DFT results

Task: estimate the vdW-DF3-opt2 result for sodium magnesium trifluoride in Pnma.
Answer: bulk modulus B0 73 GPa
When it is measured, the bulk modulus is 75.7 GPa (orthorhombic perovskite, 298 K, adiabatic, isotropic average).

Task: estimate the HSE06+D3 result for bcc caesium.
Answer: volume 110.0 Å3/atom
Measurements on it find a volume of 110.45 Å³/atom (5 K, diffraction).

Q: What does G0W0 from r2SCAN+U with spin-orbit coupling give for nickel hexathiohypodiphosphate in C2/m (geometry: r2SCAN-rVV10)?
A: The calculated energy gap is 3.37 eV.
In experiments on NiPS3 (C2/m), the optical gap is 1.8 eV (roughly, the onset of absorption above weak d–d peaks, between 10 and 400 K, by spectroscopic ellipsometry, on a single crystal).

Task: estimate the PBE0 result for Cs₂ZnGe₃Se₈ in P2₁2₁2₁ (geometry: r2SCAN-rVV10).
Answer: calculated direct band gap 3.01 eV
Experiment gives it a band gap of 2.31 eV (orthorhombic).

Q: What does vdW-DF2 give for Ti2GeC MAX phase in P63/mmc?
A: The cell parameter a is 3.169 Å and the cell length c is 13.148 Å.
In experiments on Ti2GeC (P63/mmc), a = 3.07, c = 12.93 Å (MAX phase).

Q: What does LC-ωPBE give for marcasite-type OsP2 in Pnnm (on the r2SCAN structure)?
A: The calculated direct band gap is 6.00 eV.

Task: estimate the LAK result for AlOCl in Pmmn.
Answer: calculated direct band gap 7.21 eV

Task: estimate the optB88-vdW, Reuss's bound, as under hydrostatic pressure result for orthorhombic tin(II) selenide in Pnma.
Answer: bulk modulus B0 27 GPa
When it is measured, the bulk modulus is 39.8 GPa (GeS-type orthorhombic (Phase I), powder, 300 K, EOS fit to synchrotron XRD P-V data).

Task: estimate the LAK result for SiB6 in Pm-3m.
Answer: volume 10.2 Å3/atom
Measurements on it find a volume of 10.06 Å³/atom (diffraction).

Task: estimate the DFT-PBEsol result for HfPtSn in F-43m.
Answer: cell parameter a 6.306 Å
In experiments on it, a = 6.31 Å (diffraction).

Task: estimate the vdW-DF-cx result for RbSb in P2₁2₁2₁.
Answer: volume 41.7 Å3/atom
In the lab, RbSb (P212121) shows a volume of 42.17 Å³/atom (diffraction).

Task: estimate the DFT (LDA) result for post-perovskite calcium iridate.
Answer: cell parameter a 3.145 Å, b lattice parameter 9.542 Å and cell length c 7.182 Å
In experiments on CaIrO3 (Cmcm), a = 3.136, b = 9.882, c = 7.299 Å (205 K, diffraction, on the paper's own axes).

Q: What does PBE+D3 give for orthorhombic La-4310 in Cmce (remark: in its own antiferromagnetic order)?
A: The magnetic moment per atom is 0.00 Bohr magnetons per atom.

Task: estimate the RPBE result for Cs₂Sb in Pnma (remark: it relaxed far from the starting structure).
Answer: volume 55.8 Å3/atom
In the lab, it shows a volume of 46.27 Å³/atom (diffraction).

Q: What does optB86b-vdW give for LaNi in Cmcm?
A: The cell parameter a is 3.813 Å, the b lattice parameter is 10.720 Å and the cell length c is 4.345 Å.
In experiments on it, a = 3.907, b = 10.81, c = 4.396 Å (on the paper's own axes).

Q: What does MS2 give for Zr₂InC MAX phase in P6₃/mmc?
A: The orientation-averaged shear modulus G is 89.9 GPa, the Young's modulus of a randomly oriented polycrystal is 219 GPa, the ν (polycrystalline) is 0.216, the elastic stiffness constant C11 is 268 GPa, the elastic stiffness constant C12 is 66.8 GPa and the elastic stiffness constant C13 is 63.6 GPa.

Q: What does G0W0 from r2SCAN give for K₃B₆O₁₀Br in R3m (using the r²SCAN-relaxed structure)?
A: The calculated direct band gap is 8.57 eV.

Task: estimate the vdW-DF2 result for EuIrGe₃ in I4mm.
Answer: volume 22.5 Å3/atom

Q: What does HSEsol give for paraelectric caesium dihydrogen phosphate?
A: The E_f is -1.98 eV per atom.
In experiments on it, the formation enthalpy is -374 kcal/mol (298 K).

Task: estimate the DFT-PBE result for Ba5In4Te4S7 in Imm2.
Answer: calculated energy gap 1.23 eV
Measurements on Ba5In4Te4S7 (Imm2) find a band gap of 2.13 eV (optical absorption edge).

Q: What does optB88-vdW give for rocksalt lithium bromide?
A: The E_f is -1.65 eV per atom.
As measured, it has a formation enthalpy of -350 kJ/mol, or -1.81 eV/atom (cubic).

Q: What does vdW-DF3-opt2 give for NaSmP₂S₆ in P2₁/c?
A: The E_f is -0.98 eV per atom.

Task: estimate the DFT-PBE result for CsCl-type nickel monoaluminide.
Answer: volume 12.1 Å3/atom
Measurements on it find a volume of 11.96 Å³/atom (diffraction).

Q: What does rVV10 give for iridium trisilicide in P6₃mc?
A: The magnetic moment per atom is 0.00 Bohr magnetons per atom.

Task: estimate the r2SCAN+rVV10, corrected for spin-orbit coupling result for TlInP₂Se₆ in P1̄.
Answer: calculated energy gap 1.74 eV

Task: estimate the r2SCANh result for CdP4 in P21/c.
Answer: calculated energy gap 1.06 eV
Experiment gives CdP4 (P21/c) a band gap of 0.91 eV.

Q: What does PBE0 give for hexagonal cerous oxide?
A: The cell parameter a is 3.865 Å and the cell length c is 6.098 Å.
In the lab, it shows a = 3.891, c = 6.059 Å (hexagonal).

Task: estimate the B3LYP result for rhombohedral potassium iodate (remark: of the electrons alone, at long wavelengths).
Answer: optical refractive index 1.71 and birefringence 0.115
In experiments on KIO3 (P1), the refractive index is 1.8343 (at 589 nm, greatest principal value).

Task: estimate the r2SCAN+D3 result for Ba₂BiInSe₅ in Cmc2₁.
Answer: cell parameter a 4.322 Å, b lattice parameter 19.101 Å and cell length c 13.248 Å
Experimentally, it has a = 4.328, b = 19.117, c = 13.181 Å (293 K, diffraction, on the paper's own axes).

Task: estimate the SCAN result for SrMn₂As₂ in P3̄m1.
Answer: Mn spin moment 4.01 Bohr magnetons
Measurements on SrMn2As2 (P-3m1) find an ordered moment of 3.6 μB (for Mn, give or take 0.2, at 5 K, by neutron diffraction, on a single crystal).

Q: What does BLYP give for BaY2ZnO5 in Pnma?
A: The cell parameter a is 12.548 Å, the b lattice parameter is 5.810 Å and the cell length c is 7.237 Å.
When it is measured, a = 12.324, b = 5.706, c = 7.068 Å (diffraction, on the paper's own axes).

Task: estimate the optB86b-vdW result for zincblende mercury(II) telluride.
Answer: orientation-averaged shear modulus G 11.9 GPa, Young's modulus of a randomly oriented polycrystal 32.3 GPa, ν (polycrystalline) 0.360, elastic stiffness constant C11 47.0 GPa, elastic stiffness constant C12 34.2 GPa and elastic stiffness constant C13 34.2 GPa
Measurements on HgTe (F-43m) find a shear modulus of 14.7 GPa, a Young's modulus of 39.4 GPa (290 K, Hill average from single-crystal stiffnesses), a Poisson's ratio of 0.35 (290 K, Hill average from single-crystal stiffnesses), a C11 of 54.8 GPa (zincblende, 290 K) and a C12 of 38.1 GPa (zincblende, 290 K).